Computed values

r2SCAN0 run on rock salt europium monoselenide finished: C33 = 112 GPa, C44 = 24.0 GPa, C66 = 24.0 GPa; vs observed: C44 22.8 GPa (NaCl type, single crystal)
OFR2 run on rock salt strontium monotelluride finished: C33 = 88.3 GPa, C44 = 15.8 GPa, C66 = 15.8 GPa
SCAN run on CsCdAuS2 [Cmme] finished: E_form = -0.9 eV/atom
RPBE run on schafarzikite (FeSb2O4) finished: E_form = -1.1 eV/atom
HSE06, corrected for spin-orbit coupling run on La4FeSb2S10 [Pbcm] finished: E_form = -1.6 eV/atom
r2SCAN+rVV10 run on gadolinium ferrite [Pnma] finished: computed minimum direct energy gap = 1.66 eV; vs observed: band gap 2.18 eV (powder, UV-vis diffuse reflectance)
revPBE run on 2H-tungsten(IV) selenide (remark: it relaxed far from the starting structure) finished: mean atomic volume = 31 Å³ per atom; vs observed: volume 20.15 Å³/atom (diffraction)
vdW-DF-cx run on Cs2ZnGe3Se8 [P212121] finished: computed band gap = 1.2 eV; vs observed: band gap 2.31 eV (orthorhombic)